{"compound": "AgCu₂GaTe₄", "space_group": "I-42m, #121", "system": "(001) biaxial strain, ε = +1%", "method": "MACE-MPA-0 (machine-learned potential)", "volume [Å³/atom]": 28.8}
{"compound": "UIr₂Ge₂", "space_group": "I4/mmm, #139", "system": "(001) biaxial strain, ε = +3%", "method": "GGA-PBEsol", "remark": "not the ground state", "lowest optical phonon at the zone centre (negative if imaginary) [cm⁻¹]": 83.33}
{"compound": "C₄H₄O₂", "space_group": "P2₁, #4", "system": "(001) biaxial strain, ε = +1%", "method": "HSE06+D3", "lattice constant a [Å]": 3.896, "lattice constant b [Å]": 7.135, "lattice constant c [Å]": 7.564, "density [g/cm³]": 1.354, "mean distance to the nearest neighbour [Å]": 1.124, "shortest distance from C to its first shell of neighbours [Å]": 1.091, "lab value": "C4H4O2 (P21): a = 7.887, b = 7.121, c = 3.937 Å (single crystal, single-crystal X-ray diffraction, on the paper's own axes)"}
{"compound": "Ga2SeS", "space_group": "R3m", "system": "+2% biaxial strain in the (0001) plane", "method": "r2SCAN+D3(BJ)", "hole mass (harmonic mean over directions) [m_e]": 0.373, "energy relative to the unstrained cell [meV/atom]": 7.292, "mean in-plane stress, positive in tension [GPa]": 2.553}
{"compound": "Mg₃Pt₂Al₄", "space_group": "C2/m, #12", "method": "SevenNet-0 (machine-learned potential)", "remark": "without LO-TO splitting", "top optical phonon [cm-1]": 303}
{"compound": "Fe₃Ir₂Ni₅", "space_group": "P3m1, #156", "system": "ε_[0001] = +3%, uniaxial", "method": "PBEsol+DMFT", "largest lasting moment of a d shell in the paramagnet [μB]": 2.161, "largest instantaneous moment of a d shell [μB]": 2.548}
{"compound": "InGa4P3Sb2", "space_group": "Imm2", "method": "MACE-MPA-0 (machine-learned potential)", "elastic Debye temperature [K]": 279.6}
{"compound": "ordered Si₁.₅Sn₀.₅C", "space_group": "P3m1, #156", "system": "(0001) biaxial strain, ε = -0.75%", "method": "MACE-MPA-0 (machine-learned potential)", "volume [Å³/atom]": 15.5}
{"compound": "C₂H₄N₄", "space_group": "Cc, #9", "method": "r2SCAN+D3(BJ)", "energy of formation [eV/atom]": -0.01}
{"compound": "Cd2Pb3Sn3S8", "space_group": "Pmm2", "system": "+1.5% uniaxial strain along [100], other dimensions held", "method": "HSE", "calculated band gap [eV]": 0.26}
{"compound": "ZrFe₄Al₈", "space_group": "I4/mmm, #139", "system": "at a pressure of 5 GPa", "method": "MACE-MPA-0 (machine-learned potential)", "volume [Å³/atom]": 13.6}
{"compound": "CaMg2P2", "space_group": "I4/mmm", "method": "B3PW91", "calculated smallest direct gap [eV]": 2.331}
{"compound": "LaAuSeSO₈", "space_group": "P3m1, #156", "method": "r²SCAN", "mean electron mass [m_e]": 0.61}
{"compound": "ordered NaLiMg₀.₅Zn₀.₅Te₂", "space_group": "Cm, #8", "system": "ε_[010] = +1.2%, uniaxial", "method": "r²SCAN", "hole mass (harmonic mean over directions) [m_e]": 0.599, "energy relative to the unstrained cell [meV/atom]": 0.543, "uniaxial stress, positive in tension [GPa]": 0.531}
{"compound": "Sc₃RuIr₂Al₃", "space_group": "P-62m, #189", "system": "cell parameters taken from Sc₃RuIr₂Ga₃", "method": "vdW-DF-cx", "calculated band gap [eV]": 0.00}
{"compound": "Sb₂Se₂Te", "space_group": "R-3m, #166", "system": "ε_[0001] = +1%, uniaxial", "method": "TASK", "calculated band gap [eV]": 0.95}
{"compound": "Cu₃Co₄Ni₅", "space_group": "Pmm2, #25", "system": "at a pressure of 15 GPa", "method": "r²SCAN", "longest distance from Co to its first shell of neighbours [Å]": 2.488, "change in volume [%]": -6.542}
{"compound": "ordered Mg₀.₄Cd₀.₄Hg₀.₂Te", "space_group": "Cm, #8", "system": "(001) biaxial strain, ε = -2%", "method": "HSE", "calculated smallest direct gap [eV]": 1.744}
{"compound": "CaCoSb₂", "space_group": "P4/nmm, #129", "method": "r²SCAN", "net moment [μB/atom]": 0.23}
{"compound": "C₁₆H₆F₄N₂O₂", "space_group": "P2₁/c, #14", "system": "at a pressure of 4 GPa", "method": "HISS", "calculated band gap [eV]": 1.83}
{"compound": "BaSiF6", "space_group": "R-3", "system": "on the lattice of SrSiF6", "method": "r²SCAN", "median energy of the optical transitions [eV]": 18.11}
{"compound": "TaCoIrAl₅", "space_group": "P1, #1", "method": "MACE-MPA-0 (machine-learned potential)", "remark": "doubtful: it relaxed to a cell whose proportions differ from the given one's by over 8%", "bulk modulus [GPa]": 152}
{"compound": "GdBi2O4Cl", "space_group": "P4/mmm", "system": "-1% biaxial strain in the (001) plane", "method": "LDA (VWN)", "net moment [μB/atom]": 0.88}
{"compound": "MgCd₂Zn₃Te₆", "space_group": "Cm, #8", "method": "vdW-DF-C09", "mean electron mass [m_e]": 0.09}
{"compound": "Fe₂Ir₂Pd₃", "space_group": "R3m, #160", "method": "HSE", "calculated band gap [eV]": 0.00}
{"compound": "ordered In₀.₂₅Al₀.₇₅P₀.₇₅As₀.₂₅", "space_group": "P3m1, #156", "method": "vdW-DF", "calculated band gap [eV]": 1.60}
{"compound": "Al₈N₄AsP₃", "space_group": "Cm, #8", "system": "+2.25% uniaxial deformation along [010], cell otherwise fixed", "method": "HSE", "mean distance to the nearest neighbour [Å]": 2.026, "shortest distance from N to its first shell of neighbours [Å]": 1.909, "longest distance from N to its first shell of neighbours [Å]": 2.058}
{"compound": "Al₂VCr₂N₅", "space_group": "R3m, #160", "method": "MACE-MPA-0 (machine-learned potential)", "shear modulus (Hill average) [GPa]": 99.10, "Young's modulus (Hill average) [GPa]": 252.5, "elastic constant C11 [GPa]": 291.6, "elastic constant C12 [GPa]": 111.6, "elastic constant C13 [GPa]": 125.8, "elastic constant C33 [GPa]": 383.9}
{"compound": "C₆H₅N₃OTe", "space_group": "P2₁, #4", "system": "at a pressure of 6 GPa", "method": "rVV10", "lattice constant a [Å]": 7.520, "lattice constant b [Å]": 3.665, "lattice constant c [Å]": 10.86, "density [g/cm³]": 2.953, "mean distance to the nearest neighbour [Å]": 1.249, "mean distance from the Te site to its 2 nearest neighbours [Å]": 2.061}
{"compound": "Ti2SiCrC4", "space_group": "P3m1", "method": "GGA-PBEsol", "density of states within about 0.2 eV of the Fermi level [states/eV per atom]": 0.295, "spin polarisation near the Fermi level [%]": 5.38, "shear modulus (Hill average) [GPa]": 59.04, "Young's modulus (Hill average) [GPa]": 160.1, "elastic constant C11 [GPa]": 291.5, "elastic constant C12 [GPa]": 138.4}
{"compound": "D03 Fe₃Al", "method": "r²SCAN", "net moment [μB/atom]": 1.87, "lab value": "saturation moment per atom = 1.3 μB"}
{"compound": "RbKSc₂P₂O", "space_group": "I4mm, #107", "method": "vdW-DF-C09", "remark": "doubtful: it includes the strain energy of another functional's geometry", "energy of formation [eV/atom]": -1.68}